At the DFT-HSE06 level, tetragonal Ga2CuAgSe4 (space group I-4, #82) shows an electronic contribution to the dielectric constant of 7.42, a refractive index of 2.72, an optical birefringence of 0.002, a normal-incidence reflectivity from ε∞ of 0.214 and an αe of 30.3 Å³ per formula unit.
At the r2SCAN+U and HSE06 level, monoclinic KCoPO4·H2O (space group Pc, #7) shows an electronic contribution to the dielectric constant of 2.61, an ε_ion of 4.28, a refractive index of 1.61, an optical birefringence of 0.055, a normal-incidence reflectivity from ε∞ of 0.055 and an αe of 9.19 Å³ per formula unit.
At the DFT-r2SCAN level, LiSi2N3 (space group Cmc21) shows an electronic contribution to the dielectric constant of 4.02, an ε_ion of 4.42, a refractive index of 2.00, an optical birefringence of 0.042, a normal-incidence reflectivity from ε∞ of 0.112 and an αe of 6.96 Å³ per formula unit.
According to DFT-r2SCAN, rhombohedral Sr6CdSnB6O18 (space group R-3, #148) has an electronic contribution to the dielectric constant of 3.08, an ε_ion of 7.71, a refractive index of 1.76, an optical birefringence of 0.023, a normal-incidence reflectivity from ε∞ of 0.075 and an αe of 39.0 Å³ per formula unit.
At the DFT-HSE06 level, monoclinic NbSbO5 (space group C2/c, #15) shows an electronic contribution to the dielectric constant of 4.54, a refractive index of 2.13, an optical birefringence of 0.198, a normal-incidence reflectivity from ε∞ of 0.130 and an αe of 11.1 Å³ per formula unit.
At the DFT-r2SCAN level, Zn4OS3 (space group P-43m) shows an electronic contribution to the dielectric constant of 5.38, an ε_ion of 4.06, a refractive index of 2.32, an optical birefringence of 0.000, a normal-incidence reflectivity from ε∞ of 0.158 and an αe of 19.7 Å³ per formula unit.
According to DFT-HSE06, tetragonal strontium lanthanum gallate (space group I4mm, #107) has an electronic contribution to the dielectric constant of 4.00, a refractive index of 2.00, an optical birefringence of 0.036, a normal-incidence reflectivity from ε∞ of 0.111 and an αe of 11.1 Å³ per formula unit. As measured, SrLaGaO4 (tetragonal, I4/mmm) has an electronic permittivity of 4.02 (along c, infrared reflectance). As measured, SrLaGaO4 (alloy, I4/mmm) has a refractive index of 2.053 (along c, ellipsometry at 488 nm).
At the DFT-HSE06 level, monoclinic CrAgTeO6 (space group Cc, #9) shows an electronic contribution to the dielectric constant of 6.09, a refractive index of 2.47, an optical birefringence of 0.420, a normal-incidence reflectivity from ε∞ of 0.179 and an αe of 16.2 Å³ per formula unit.
According to DFT-HSE06, orthorhombic ScAgBaSe2S (space group Cmcm, #63) has an electronic contribution to the dielectric constant of 6.71, a refractive index of 2.59, an optical birefringence of 0.174, a normal-incidence reflectivity from ε∞ of 0.196 and an αe of 23.0 Å³ per formula unit.
According to r2SCAN and r2SCAN+rVV10, orthorhombic C2H7N4NaO2 (space group Pnma, #62) (remark: has imaginary modes) has an electronic contribution to the dielectric constant of 2.43, a refractive index of 1.56, an optical birefringence of 0.148, a normal-incidence reflectivity from ε∞ of 0.047, an αe of 10.6 Å³ per formula unit and a highest polar LO phonon frequency of 3593 cm^-1.
At the DFT-HSE06 level, trigonal Ga3Ca3SbSi2O14 (space group P321, #150) shows an electronic contribution to the dielectric constant of 3.03, a refractive index of 1.74, an optical birefringence of 0.028, a normal-incidence reflectivity from ε∞ of 0.073 and an αe of 27.3 Å³ per formula unit.
According to DFT-HSE06, rhombohedral InLaPO (space group R-3m, #166) has an electronic contribution to the dielectric constant of 7.81, a refractive index of 2.79, an optical birefringence of 0.068, a normal-incidence reflectivity from ε∞ of 0.224 and an αe of 14.6 Å³ per formula unit.